Pt₂GeSi [Pmc2₁, No. 26] by DFT-PBE => cell length a 3.687 Å, length of lattice vector b 6.114 Å, c-axis lattice parameter 5.738 Å, D_calc 12.61 g/cm³, mean nearest-neighbour (NN) spacing 2.455 Å, shortest bond length from Pt to its first coordination sphere 2.413 Å
LuScTi₂O₇ [C2, No. 5] by DFT-r2SCAN => average volume per atom 13.7 A^3/atom
MoWS₄, isolated sheet, +4.5% uniaxial strain in its plane, at right angles to a shortest lattice vector by LAK => directionally averaged hole effective mass (harmonic mean) 1.912 m0
VCrO2F2 [C2/c] by PBE+U => average volume per atom 14.5 A^3/atom
CrPb [P63/mmc], on the lattice of CrSb by DFT-PBE => largest atomic spin magnetic moment 2.790 μB
rhombohedral LaMnO₃ by RPBE => largest atomic spin magnetic moment 3.668 μB [lab value: LaMnO3 (orthorhombic perovskite, Pnma): ordered moment = 3.87 μB (powder, for Mn, earlier experiment)]
AlGaN₂ [P3m1, No. 156] by DFT-PBE => calculated Eg^dir 2.696 eV
ZrTiO₄ [I4̄m2, No. 119], +1.5% biaxial strain in the (001) plane by DFT-PBE => lattice strain Δd/d0 of the (001) planes -1.876 %
ZrNb₇N₈ [C2/m, No. 12] by PET-OMAD-S (machine-learned potential) => incompressibility 290 GPa
Li₂TaNbO₆ [R3̄, No. 148], +1.5% shear strain between [11-20] and [1-100] by DFT-PBE (remark: doubtful) => directionally averaged hole effective mass (harmonic mean) 1.780 m0
Al5As4Sb [I-4m2], -0.5% biaxial strain in the (001) plane by PBE+D3(BJ) => average volume per atom 23.9 A^3/atom
CdBe₄S₃Se₂ [R3m, No. 160] by HSE03 => calculated band gap Eg 2.93 eV